Compound & Symmetry & Theory & Volume [Å³ per atom] & measured \\
\hline
Cs$_{3}$YBi$_{2}$Se$_{6}$ & C2/m & r2SCAN+rVV10 & 33 & - \\
AlPO$_{4}$ & P$\bar{1}$ & DFT-r2SCAN & 12 & AlPO4 (P3121): volume = 12.86 Å³/atom (diffraction) \\